DFT results

At the r2SCAN+rVV10 level, hafnium molybdate in C2/m (temperature: 300) shows a lattice thermal conductivity along c at 300 K by the Boltzmann equation in r2SCAN of 1.57 W/(m K). According to r2SCAN+rVV10, wurtzite cadmium selenide in P63mc (temperature: 300) has a lattice thermal conductivity along c at 300 K by the Boltzmann equation in r2SCAN of 5.56 W/(m K). When it is measured, the thermal conductivity is 6.9 W/(m K) (hexagonal, single crystal, along c). At the r²SCAN level, Zn2PdO3 in P-4m2 (temperature: 300) shows a lattice thermal conductivity along c at 300 K by the Boltzmann equation in r2SCAN of 14.33 W/(m K) and a rise in the lattice thermal conductivity in r2SCAN at 300 K with one isotope of each element of 9.6 %. At the r²SCAN level, LaScP2O2N4 in C2/c (temperature: 300) shows a lattice thermal conductivity along c at 300 K by the Boltzmann equation in r2SCAN of 12.34 W/(m K). According to r²SCAN, Si31C33 in P-43m (temperature: 300) has a lattice thermal conductivity along c at 300 K by the Boltzmann equation in r2SCAN of 267.16 W/(m K). At the r²SCAN level, ZrPtSn in F-43m (temperature: 300) shows a lattice thermal conductivity along c at 300 K by the Boltzmann equation in r2SCAN of 16.74 W/(m K) and a rise in the lattice thermal conductivity in r2SCAN at 300 K with one isotope of each element of 5.5 %. At the r2SCAN+rVV10 level, ZnAlAsSe in Pmm2 (temperature: 300) shows a lattice thermal conductivity along c at 300 K by the Boltzmann equation in r2SCAN of 14.51 W/(m K). According to r2SCAN+rVV10, Ga3Mo2S7 in P-6 (temperature: 300) has a lattice thermal conductivity along c at 300 K by the Boltzmann equation in r2SCAN of 1.38 W/(m K). According to r²SCAN, PtGeO4 in P2/m (temperature: 300) has a lattice thermal conductivity along c at 300 K by the Boltzmann equation in r2SCAN of 26.18 W/(m K) and a ratio of the lattice thermal conductivity to the linear expansion at 300 K in r2SCAN of 6.34 MW/m. According to r²SCAN, 4H-silicon carbide in P63mc (temperature: 300, grain: 20) has a lattice thermal conductivity along c at 300 K by the Boltzmann equation in r2SCAN of 341.56 W/(m K). In experiments on it, the thermal conductivity is 324 W/(m K) (4H, single crystal, along c, 300 K, semi-insulating). At the r²SCAN level, LuS2 in C2/m (temperature: 300) shows a lattice thermal conductivity along c at 300 K by the Boltzmann equation in r2SCAN of 6.63 W/(m K). According to r²SCAN, Ca4LaBiTa2O12 in P1 (temperature: 300) has a lattice thermal conductivity along c at 300 K by the Boltzmann equation in r2SCAN of 1.78 W/(m K). At the r²SCAN level, Be3WN4 in Pmn21 (temperature: 300) shows a lattice thermal conductivity along c at 300 K by the Boltzmann equation in r2SCAN of 32.93 W/(m K). At the r2SCAN+rVV10 level, BaSn7S8 in Cm (temperature: 300) shows a lattice thermal conductivity along c at 300 K by the Boltzmann equation in r2SCAN of 0.78 W/(m K). At the r²SCAN level, ZnGaPS in R3m (temperature: 300, grain: 20) shows a lattice thermal conductivity along c at 300 K by the Boltzmann equation in r2SCAN of 20.31 W/(m K). According to r²SCAN, BP in P63mc (temperature: 300) has a lattice thermal conductivity along c at 300 K by the Boltzmann equation in r2SCAN of 253.51 W/(m K). In the lab, BP (F-43m) shows a thermal conductivity of 350 W/(m K) (300 K).